DFT results

Cr₂GaC [P6₃/mmc, no. 194] / r2SCAN+D4 / shear modulus (isotropic average) 97.0 GPa / Young's modulus (isotropic average) 239 GPa / polycrystalline Poisson's ratio ν 0.230 / single-crystal elastic constant C11 267 GPa / single-crystal elastic constant C12 95.6 GPa / single-crystal elastic constant C13 77.1 GPa
AlB2-type ZrB₂ [P6/mmm, no. 191] / vdW-DF-cx / shear modulus (isotropic average) 236 GPa / Young's modulus (isotropic average) 535 GPa / polycrystalline Poisson's ratio ν 0.136 / single-crystal elastic constant C11 570 GPa / single-crystal elastic constant C12 57.4 GPa / single-crystal elastic constant C13 128 GPa [lab value: shear modulus = 225 GPa (ceramic), Young's modulus = 503 GPa (hexagonal), Poisson's ratio = 0.11 (polycrystal), C11 = 567.8 GPa (single crystal, 300 K), C12 = 57 GPa (hexagonal), C13 = 120.5 GPa (single crystal, 300 K)]
monoclinic ZnWO₄ / BEEF-vdW / shear modulus (isotropic average) 35.9 GPa / Young's modulus (isotropic average) 97.7 GPa / polycrystalline Poisson's ratio ν 0.360 / single-crystal elastic constant C11 197 GPa / single-crystal elastic constant C12 68.5 GPa / single-crystal elastic constant C13 100 GPa
LuNi₂B₂C [I4/mmm, no. 139] / revPBE / shear modulus (isotropic average) 73.0 GPa / Young's modulus (isotropic average) 193 GPa / polycrystalline Poisson's ratio ν 0.323 / single-crystal elastic constant C11 267 GPa / single-crystal elastic constant C12 149 GPa / single-crystal elastic constant C13 125 GPa [lab value: C11 = 293.9 GPa (77 K, ultrasonic phase method), C12 = 163.4 GPa (77 K, ultrasonic phase method)]
rock-salt BaO / B3LYP / shear modulus (isotropic average) 36.8 GPa / Young's modulus (isotropic average) 94.0 GPa / polycrystalline Poisson's ratio ν 0.278 / single-crystal elastic constant C11 116 GPa / single-crystal elastic constant C12 48.0 GPa / single-crystal elastic constant C13 48.0 GPa [lab value: shear modulus = 36 GPa (cubic, single crystal, 298 K, Hill average from single-crystal moduli), Poisson's ratio = 0.297 (rock salt, 298 K, adiabatic, Hill average of single-crystal constants, ultrasonic pulse), C11 = 125.7 GPa (single crystal, 293 K, ultrasonic), C12 = 50.03 GPa (rock salt, 298 K)]
diaoyudaoite (NaAl₁₁O₁₇) / optB88-vdW / shear modulus (isotropic average) 69.3 GPa / Young's modulus (isotropic average) 181 GPa / polycrystalline Poisson's ratio ν 0.306 / single-crystal elastic constant C11 324 GPa / single-crystal elastic constant C12 126 GPa / single-crystal elastic constant C13 65.2 GPa [lab value: Young's modulus = 210 GPa (β-Al2O3), Poisson's ratio = 0.25 (beta alumina, ceramic, nominal composition), C11 = 351 GPa (beta alumina, single crystal, optical interferometry), C12 = 136 GPa (beta alumina, single crystal, optical interferometry)]
fcc Ca [Fm3̄m, no. 225] / PBE+D3 / shear modulus (isotropic average) 7.85 GPa / Young's modulus (isotropic average) 20.5 GPa / polycrystalline Poisson's ratio ν 0.308 / single-crystal elastic constant C11 22.9 GPa / single-crystal elastic constant C12 15.3 GPa / single-crystal elastic constant C13 15.3 GPa [lab value: shear modulus = 7.35 GPa, Young's modulus = 20 GPa (fcc), Poisson's ratio = 0.305 (fcc (A1), 348 K), C11 = 22.8 GPa (single crystal), C12 = 18.22 GPa (inelastic neutron scattering)]
hexagonal ReB₂ / HSE06+D3 / shear modulus (isotropic average) 320 GPa / Young's modulus (isotropic average) 753 GPa / polycrystalline Poisson's ratio ν 0.177 / single-crystal elastic constant C11 738 GPa / single-crystal elastic constant C12 186 GPa / single-crystal elastic constant C13 132 GPa [lab value: shear modulus = 276 GPa (polycrystal, 300 K, resonant ultrasound spectroscopy), Young's modulus = 661 GPa (hexagonal ReB2 type, 295 K, resonant ultrasound spectroscopy), Poisson's ratio = 0.21 (hexagonal ReB2 type, 295 K, resonant ultrasound spectroscopy), C11 = 674 GPa (hexagonal ReB2 type, 295 K, resonant ultrasound spectroscopy), C12 = 192 GPa (hexagonal ReB2 type, 295 K, resonant ultrasound spectroscopy), C13 = 185 GPa (295 K, resonant ultrasound spectroscopy)]
CeSn3 [Pm-3m] / BLYP / shear modulus (isotropic average) 20.1 GPa / Young's modulus (isotropic average) 52.4 GPa / polycrystalline Poisson's ratio ν 0.305 / single-crystal elastic constant C11 64.3 GPa / single-crystal elastic constant C12 34.9 GPa / single-crystal elastic constant C13 34.9 GPa [lab value: Young's modulus = 69 GPa (nanoindentation), C11 = 81 GPa]
γ-CuBr [F4̄3m, no. 216] / DFT (PBEsol) / shear modulus (isotropic average) 12.8 GPa / Young's modulus (isotropic average) 35.5 GPa / polycrystalline Poisson's ratio ν 0.392 / single-crystal elastic constant C11 64.2 GPa / single-crystal elastic constant C12 50.1 GPa / single-crystal elastic constant C13 50.1 GPa [lab value: C11 = 43.5 GPa, C12 = 34.9 GPa]
hübnerite (MnWO₄) / r2SCAN+rVV10 / shear modulus (isotropic average) 59.9 GPa / Young's modulus (isotropic average) 158 GPa / polycrystalline Poisson's ratio ν 0.319 / single-crystal elastic constant C11 210 GPa / single-crystal elastic constant C12 102 GPa / single-crystal elastic constant C13 114 GPa
alpha-GaAsO₄ / B3LYP / shear modulus (isotropic average) 24.4 GPa / Young's modulus (isotropic average) 59.0 GPa / polycrystalline Poisson's ratio ν 0.212 / single-crystal elastic constant C11 55.6 GPa / single-crystal elastic constant C12 17.5 GPa / single-crystal elastic constant C13 21.2 GPa [lab value: C11 = 59.32 GPa (single crystal, Brillouin spectroscopy), C12 = 21.1 GPa (single crystal, Brillouin spectroscopy)]
NaBH4 [P42/nmc] / DFT (PBEsol) / shear modulus (isotropic average) 11.7 GPa / Young's modulus (isotropic average) 29.7 GPa / polycrystalline Poisson's ratio ν 0.270
α-AgGaO₂ [R3̄m, no. 166] / DFT (PBEsol) / shear modulus (isotropic average) 49.2 GPa / Young's modulus (isotropic average) 134 GPa / polycrystalline Poisson's ratio ν 0.357 / single-crystal elastic constant C11 245 GPa / single-crystal elastic constant C12 89.9 GPa / single-crystal elastic constant C13 84.2 GPa
orthorhombic ZnSb [Pbca] / MS2 / shear modulus (isotropic average) 31.8 GPa / Young's modulus (isotropic average) 80.6 GPa / polycrystalline Poisson's ratio ν 0.267 / single-crystal elastic constant C11 102 GPa / single-crystal elastic constant C12 34.7 GPa / single-crystal elastic constant C13 35.6 GPa [lab value: shear modulus = 30.6 GPa (polycrystal, 295 K, from ultrasonic speeds and density), Young's modulus = 80.6 GPa (single crystal, 300 K, Hill average of ultrasonic elastic constants), Poisson's ratio = 0.253 (single crystal, 300 K, Hill average of ultrasonic elastic constants)]
C16 Zr2Ni [I4/mcm] / PBE+D3 / shear modulus (isotropic average) 24.4 GPa / Young's modulus (isotropic average) 68.8 GPa / polycrystalline Poisson's ratio ν 0.411 / single-crystal elastic constant C11 176 GPa / single-crystal elastic constant C12 131 GPa / single-crystal elastic constant C13 92.9 GPa [lab value: C11 = 159 GPa (CuAl2 (C16) type), C12 = 128.2 GPa (single crystal, 293 K), C13 = 85.7 GPa (single crystal, 293 K); Zr2Ni (I4/mcm): Young's modulus = 76.82 GPa (polycrystal, film, nanoindentation)]
pyrite FeS2 [Pa-3] / revPBE+D3 / shear modulus (isotropic average) 154 GPa / Young's modulus (isotropic average) 357 GPa / polycrystalline Poisson's ratio ν 0.161 / single-crystal elastic constant C11 454 GPa / single-crystal elastic constant C12 36.7 GPa / single-crystal elastic constant C13 36.7 GPa [lab value: shear modulus = 132.5 GPa (pyrite, isotropic polycrystalline average), Young's modulus = 286.8 GPa (pyrite, 298 K, average value), Poisson's ratio = 0.137 (pyrite), C11 = 381.8 GPa (single crystal, 300 K), C12 = 31 GPa (pyrite, single crystal, 298 K)]
rhombohedral B₄C / rev-vdW-DF2 / shear modulus (isotropic average) 175 GPa / Young's modulus (isotropic average) 418 GPa / polycrystalline Poisson's ratio ν 0.195 / single-crystal elastic constant C11 499 GPa / single-crystal elastic constant C12 117 GPa / single-crystal elastic constant C13 75.8 GPa [lab value: shear modulus = 182 GPa (300 K), Young's modulus = 450 GPa (technical ceramic), Poisson's ratio = 0.207 (B4C type)]
gamma-Sn₃N₄ / LAK / shear modulus (isotropic average) 109 GPa / Young's modulus (isotropic average) 272 GPa / polycrystalline Poisson's ratio ν 0.244 / single-crystal elastic constant C11 278 GPa / single-crystal elastic constant C12 127 GPa / single-crystal elastic constant C13 127 GPa [lab value: shear modulus = 64 GPa (γ, spinel, nanoindentation)]
L12 Zr₃Al / rVV10 / shear modulus (isotropic average) 55.8 GPa / Young's modulus (isotropic average) 141 GPa / polycrystalline Poisson's ratio ν 0.267 / single-crystal elastic constant C11 148 GPa / single-crystal elastic constant C12 77.7 GPa / single-crystal elastic constant C13 77.7 GPa [lab value: Young's modulus = 135 GPa (L1_2)]
AlB2-type TiB2 [P6/mmm] / optB86b-vdW / shear modulus (isotropic average) 258 GPa / Young's modulus (isotropic average) 579 GPa / polycrystalline Poisson's ratio ν 0.124 / single-crystal elastic constant C11 651 GPa / single-crystal elastic constant C12 69.7 GPa / single-crystal elastic constant C13 109 GPa [lab value: shear modulus = 241 GPa (ceramic, ultrasonic velocity), Young's modulus = 540 GPa (ceramic, hot pressed), Poisson's ratio = 0.11 (ceramic, hot pressed), C11 = 654.4 GPa (single crystal, 300 K), C12 = 48 GPa (single crystal, dynamic resonance), C13 = 98.4 GPa (single crystal, 300 K, rectangular parallelepiped resonance)]
L12 ZrRh3 [Pm-3m] / r2SCAN0 / shear modulus (isotropic average) 142 GPa / Young's modulus (isotropic average) 358 GPa / polycrystalline Poisson's ratio ν 0.262 / single-crystal elastic constant C11 392 GPa / single-crystal elastic constant C12 180 GPa / single-crystal elastic constant C13 180 GPa
alpha-Bi₂Se₃ / vdW-DF3-opt2 / shear modulus (isotropic average) 22.8 GPa / Young's modulus (isotropic average) 56.9 GPa / polycrystalline Poisson's ratio ν 0.247 / single-crystal elastic constant C11 84.1 GPa / single-crystal elastic constant C12 23.5 GPa / single-crystal elastic constant C13 24.1 GPa [lab value: Bi2Se3 (R-3m): Young's modulus = 110.2 GPa (Se-deficient, Bi-rich, c-axis-oriented film on InP(111), nanoindentation)]
wolframite-type MgWO4 [P2/c] / SCAN / shear modulus (isotropic average) 65.2 GPa / Young's modulus (isotropic average) 171 GPa / polycrystalline Poisson's ratio ν 0.314 / single-crystal elastic constant C11 231 GPa / single-crystal elastic constant C12 104 GPa / single-crystal elastic constant C13 109 GPa